First-principles data

When the point defect Ga_Be in BaBePH (space group P3m1) (site fraction 1/9) is calculated with r2SCAN, the lattice constant a is 4.034 Å, the c-axis lattice parameter is 5.005 Å, the mean dopant–nearest-neighbour distance is 1.681 Å and the change in average atomic volume is 1.275 %.
We ran r2SCAN on WSi4C5 (space group P3m1) and found that its lattice constant a is 3.090 Å and its c-axis lattice parameter is 13.13 Å.
We ran r2SCAN on the point defect Ga_Sn in SnGe2As4 (space group P-42m) (site fraction 1/4) and found that its lattice constant a is 5.494 Å, its c-axis lattice parameter is 5.684 Å, its doped-site bond distance d_avg, averaged over the 4 nearest neighbours is 2.477 Å and its change in average atomic volume is -1.945 %.
We ran r2SCAN on In6PAsSb4 (space group P1) and found that its lattice constant a is 4.489 Å, its b-axis length is 7.407 Å and its c-axis lattice parameter is 11.89 Å.
We ran r2SCAN on Ti2SnO6 (space group P-31m) and found that its lattice constant a is 5.012 Å and its c-axis lattice parameter is 4.449 Å.
When Sr5S4Se (space group C2/m) is calculated with HSE06, the lattice constant a is 14.27 Å, the b-axis length is 4.300 Å, the c-axis lattice parameter is 10.54 Å, the mass density is 3.809 g/cm³, the average nearest-neighbor distance is 3.015 Å and the ∠(a, c) of the conventional cell is 119.5 degrees.
When Y2Fe2CSi2 (space group C2/m) is calculated with r2SCAN, the lattice constant a is 10.53 Å, the b-axis length is 3.914 Å, the c-axis lattice parameter is 6.733 Å, the mass density is 5.546 g/cm³, the average nearest-neighbor distance is 2.140 Å and the ∠(a, c) of the conventional cell is 129.5 degrees.
We ran r2SCAN on the point defect Cu_Fe (13-fold site) in diiron silicide (space group P-62m) (site fraction 1/18) and found that its lattice constant a is 6.364 Å, its c-axis lattice parameter is 2.958 Å, its doped-site bond distance d_avg, averaged over the 13 nearest neighbours is 2.617 Å and its change in average atomic volume is 0.038 %.
When the point defect Zn_S in gallium(II) sulfide (space group R-3m) (site fraction 1/14) is calculated with r2SCAN+rVV10, the lattice constant a is 3.619 Å, the c-axis lattice parameter is 22.55 Å, the doped-site bond distance d_avg, averaged over the 3 nearest neighbours is 2.493 Å and the change in average atomic volume is -1.330 %.
We ran r2SCAN on Sr2La2O5 (space group Cmce) and found that its lattice constant a is 12.28 Å, its b-axis length is 6.821 Å and its c-axis lattice parameter is 6.857 Å.
When the point defect Bi_Si (site 2 of 4) in ordered Sn0.2Si0.8 (space group C2/c) (site fraction 1/24) is calculated with r2SCAN, the lattice constant a is 5.702 Å, the b-axis length is 28.57 Å, the c-axis lattice parameter is 4.015 Å, the doped-site bond distance d_avg, averaged over the 4 nearest neighbours is 2.766 Å and the change in average atomic volume is 2.223 %.
We ran r2SCAN on SrPdRhGe2 (space group P4/nmm) and found that its lattice constant a is 4.255 Å and its c-axis lattice parameter is 10.62 Å.
We ran r2SCAN on the point defect Bi_Si (site 5 of 7) in Si11C (space group Pmm2) (site fraction 1/44) and found that its lattice constant a is 3.749 Å, its b-axis length is 11.29 Å, its c-axis lattice parameter is 5.256 Å, its doped-site bond distance d_avg, averaged over the 4 nearest neighbours is 2.611 Å and its change in average atomic volume is 1.556 %.
We ran r2SCAN on the point defect Pt_Cu in La2Rh3CuAl4 (space group P-4m2) (site fraction 1/4) and found that its lattice constant a is 4.283 Å, its c-axis lattice parameter is 10.30 Å, its doped-site bond distance d_avg, averaged over the 4 nearest neighbours is 2.500 Å and its change in average atomic volume is 0.148 %.
We ran r2SCAN on Sr2CaNbO6 (space group P21/c) and found that its lattice constant a is 5.804 Å, its b-axis length is 5.970 Å and its c-axis lattice parameter is 10.09 Å.
We ran r2SCAN on the point defect I_S (site 1 of 2) in BaCu2GeS4 (space group P3121) (site fraction 1/36) and found that its lattice constant a is 6.265 Å, its c-axis lattice parameter is 15.55 Å, its doped-site bond distance d_avg, averaged over the 3 nearest neighbours is 2.742 Å and its change in average atomic volume is 1.748 %.
We ran PBEsol on CuZr2Sb3 (space group P-4m2) and found that its lattice constant a is 3.876 Å and its c-axis lattice parameter is 8.561 Å. Experiment gives it a = 3.94 Å (powder X-ray diffraction).
We ran PBEsol on alpha-lithium aluminate (space group R-3m) and found that its lattice constant a is 2.803 Å, its c-axis lattice parameter is 14.19 Å, its mass density is 3.401 g/cm³, its average nearest-neighbor distance is 1.962 Å and its average distance from Al to its 6 nearest neighbors is 1.915 Å. Measurements on it find a = 2.799, c = 14.18 Å and a density of 3.41 g/cm³ (α).
When CuGa2AsTe2 (space group I-4m2) is calculated with r2SCAN, the lattice constant a is 4.162 Å, the c-axis lattice parameter is 17.83 Å, the mass density is 5.733 g/cm³, the average nearest-neighbor distance is 2.517 Å and the shortest interatomic distance is 2.489 Å.
We ran PBEsol on RhNiCu4 (space group P4/mmm) and found that its lattice constant a is 2.566 Å, its c-axis lattice parameter is 10.58 Å, its mass density is 9.912 g/cm³, its average nearest-neighbor distance is 2.496 Å and its shortest interatomic distance is 2.462 Å.
When Bi3Sb3S2Te7 (space group P1) is calculated with rVV10, the lattice constant a is 4.349 Å, the b-axis length is 10.47 Å and the c-axis lattice parameter is 11.47 Å.
We ran r2SCAN on Ti5Ni6Al (space group Immm) and found that its lattice constant a is 4.066 Å, its b-axis length is 6.388 Å, its c-axis lattice parameter is 12.04 Å, its mass density is 6.567 g/cm³, its average nearest-neighbor distance is 2.519 Å and its shortest interatomic distance is 2.472 Å.
We ran r2SCAN on the point defect Ag_Au (next to 2 Si) in Ba2Au3Si (space group Pmm2) (site fraction 1/12) and found that its lattice constant a is 4.552 Å, its b-axis length is 4.612 Å, its c-axis lattice parameter is 7.992 Å, its doped-site bond distance d_avg, averaged over the 2 nearest neighbours is 2.532 Å and its change in average atomic volume is 0.254 %.
We ran r2SCAN on Mg2Pd2In3 (space group C2/m) and found that its lattice constant a is 9.722 Å, its b-axis length is 4.354 Å, its c-axis lattice parameter is 7.112 Å, its mass density is 7.082 g/cm³, its average nearest-neighbor distance is 2.732 Å and its ∠(a, c) of the conventional cell is 109.3 degrees.
When the point defect Mo_Ti (next to 6 Al and 6 Ti) in titanium aluminide (space group Pmma) (site fraction 1/16) is calculated with r2SCAN, the lattice constant a is 5.825 Å, the b-axis length is 3.863 Å, the c-axis lattice parameter is 5.738 Å, the doped-site bond distance d_avg, averaged over the 12 nearest neighbours is 2.809 Å and the change in average atomic volume is -0.666 %.
When δ-Pd2Al3 (space group P-3m1) is calculated with r2SCAN, the lattice constant a is 4.211 Å and the c-axis lattice parameter is 5.176 Å. As measured, it has a = 4.22, c = 5.15 Å (Ni2Al3 type (D5_13), hexagonal, X-ray diffraction).
When Ca3Ni4Si4N3 (space group I4/mmm) is calculated with r2SCAN, the lattice constant a is 3.631 Å and the c-axis lattice parameter is 29.30 Å.
When strontium orthostannate (space group P42/ncm) is calculated with r2SCAN, the lattice constant a is 5.781 Å and the c-axis lattice parameter is 12.54 Å.
When Hg substituting for Ga in V2GaC (space group P63/mmc) (1 in 8) is calculated with r2SCAN, the lattice constant a is 2.929 Å, the c-axis lattice parameter is 12.89 Å, the doped-site bond distance d_avg, averaged over the 12 nearest neighbours is 2.852 Å and the change in average atomic volume is 1.759 %.
We ran r2SCAN on the point defect Hf_Ca in CaY2InN (space group P4/mmm) (16.7% Hf-doped) and found that its lattice constant a is 4.813 Å, its c-axis lattice parameter is 4.791 Å, its doped-site bond distance d_avg, averaged over the 2 nearest neighbours is 2.177 Å and its change in average atomic volume is -1.698 %.
When N2H3I3 (space group P21/m) is calculated with r2SCAN+D3(BJ), the lattice constant a is 6.227 Å, the b-axis length is 7.534 Å and the c-axis lattice parameter is 7.080 Å.
When the point defect Cl_S (next to 1 Mg and 3 Zn) in MgZn2S2Se (space group Cm) (site fraction 1/12) is calculated with r2SCAN, the lattice constant a is 13.10 Å, the b-axis length is 3.995 Å, the c-axis lattice parameter is 5.592 Å, the doped-site bond distance d_avg, averaged over the 4 nearest neighbours is 2.584 Å and the change in average atomic volume is 1.923 %.